Computed values

HSE06 gives tetragonal TaAu in P4/mmm a formation enthalpy of -0.02 eV per atom. MACE-MPA-0 (machine-learned potential) predicts that rhombohedral LaGe2 in R-3m has a volume of 25.6 Å^3/atom. N12 gives VPb2I6 in C2/m a m_e* of 1.68 m0. PBEsol gives NiAs2 in Pnnm (on the lattice of NiP2) an electron-phonon coupling constant λ of 0.216 and an electron MFP at room temperature of 14.63 nm. LDA gives Sn2Pb3GeTe6 in P1 (remark: doubtful: it includes the strain energy of another functional's geometry) a formation enthalpy of -0.27 eV per atom. optB88-vdW gives cubic BaCaZnCd in F-43m a near-Fermi-level density of states (DOS, window half-width ≈ 0.2 eV) of 0.802 states/eV per atom and an avg. Fermi velocity v_F of 4.015 10⁵ m/s. PET-MAD-S 1.6 (machine-learned potential) gives MgSnO3 in Pnma a volume of 11.0 Å^3/atom. HSEsol gives hexagonal perovskite Ba5Ta4O15 ((0001) plane strained biaxially by +1%) a computed minimum direct band gap of 4.399 eV. rigid-ion Morse (force field) predicts that Ni2SiO4 in Fd-3m (+3% biaxial strain in the (111) plane) (remark: without LO-TO splitting) has a maximum zone-center phonon frequency (no LO-TO splitting) of 854 1/cm. Measurements on unstrained Ni2SiO4 (Fd-3m) find a highest zone-centre phonon of 848 cm⁻¹ (Raman). r2SCAN predicts that Pb5S2Se3 in I4/mmm has a volume of 28.4 Å^3/atom. PBEsol predicts that hexagonal KRbS in P63/mmc (remark: without LO-TO splitting) has a maximum zone-center phonon frequency (no LO-TO splitting) of 179 1/cm. PBEsol gives TeSeO6 in R-3 (+2.4% uniaxial strain along [0001]) (remark: doubtful) an ε_s of 20.6. PBEsol predicts that monoclinic ordered Na1.25Li0.75S in Pm has a volume of 18.7 Å^3/atom. r2SCAN0 gives Cd2Sn3O8 in C2/m (at 3 GPa) a computed energy gap of 4.32 eV. PBEsol gives tetragonal ordered In0.5Ga0.5Bi in I-42d a lowest zone-centre optic mode frequency (negative when imaginary) of 22.60 1/cm. PBEsol predicts that K2TaBiO6 in Fm-3m (remark: doubtful) has a directional harmonic mean hole mass ⟨1/m_h*⟩⁻¹ of 1.421 m0. vdW-DF2 predicts that cubic RhPtAs in F-43m (remark: doubtful: it includes the strain energy of another functional's geometry) has a formation enthalpy of 0.17 eV per atom. rSCAN predicts that CsRbCaBr4 in I4mm has a computed minimum direct band gap of 4.970 eV. r2SCAN gives tetragonal AgLiIn2Se4 in I-4 (remark: doubtful) an average high-frequency dielectric constant of 6.403 and a direction-averaged n(0) of 2.530. HSE06 predicts that orthorhombic CaSiO3 in Imma has a volume of 9.1 Å^3/atom. Experimentally, CaSiO3 (P-1) has a volume of 13.23 Å³/atom (diffraction). MACE-MPA-0 (machine-learned potential) predicts that BaSr4N2Te2 in C2/m has a lowest zone-centre optic mode frequency (negative when imaginary) of 48.15 1/cm. PBEsol predicts that orthorhombic Pd4Au in Immm ((010) plane strained biaxially by +1.5%) has a lowest zone-centre optic mode frequency (negative when imaginary) of 70.71 1/cm. WC gives rhombohedral RbLaS2 in R3m a computed minimum direct band gap of 2.857 eV. PBEsol predicts that chalcopyrite CdSnAs2 (uniaxially strained by +3% along [110]) has a volume of 28.3 Å^3/atom.